First-principles data

1. GdNBr3 (F222): hybrid DFT (HSE06) computed band gap Eg 5.04 eV
2. Fe3TaO6 (P1): r2SCAN+U volume 10.9 Å³/atom
3. B2H6 (C2/m): optB86b-vdW volume 9.1 Å³/atom [measured: B2H6 (P21/c): volume 9.92 Å³/atom (diffraction)]
4. Cs2CoVCl6 (P-3m1), transition: Néel: r2SCAN linear response Curie-Weiss temperature from linear response -397 K, magnon bandwidth from linear-response theory 90 meV, magnon velocity vm calculated by the linear-response method 39.1 km/s